We ran r2SCAN on γ-CuBr (space group F-43m) and found that its calculated band-gap energy is 1.06 eV. Experimentally, CuBr (F-43m) has a band gap of 3.07 eV (1.6 K).
When MoTi (space group Pm$\bar{3}$m) is calculated with WC, the Fermi-level density of states is 1.896 states/eV per atom and the mean Fermi speed is 4.123 10⁵ m/s.
When HfNb$_{2}$O$_{9}$Sr$_{3}$ (space group P$\bar{3}$m1) is calculated with PBEsol, the density is 6.457 g/cm^3, the average nearest-neighbor distance is 2.180 Å, the unit-cell parameter a is 5.724 Å, the c-axis lattice parameter is 6.991 Å and the mean bond length between the Hf site and its 6 nearest neighbours is 2.049 Å.
We ran HSE06@PBE on vacancy-ordered double perovskite cesium hexachlorostannate (-1% biaxial strain parallel to (001)) and found that its calculated smallest direct gap is 3.926 eV. In the lab, unstrained Cs2SnCl6 (cubic vacancy-ordered perovskite, Fm-3m) shows an optical gap of 4.4 eV (powder, optical absorption).